Calculated properties

According to GGA-PBEsol, tetragonal SnGeP2 (I-42d) has a min. optical phonon freq. at Γ (imag. as negative) of 54.29 cm^-1.

According to mBEEF, tetragonal Zn2SiO4 (I-42m) (+0.5% uniaxial strain along [001]) has a volume per atom of 12.6 Å^3/atom. As measured, unstrained Zn2SiO4 (R-3) has a volume of 12.46 Å³/atom (diffraction).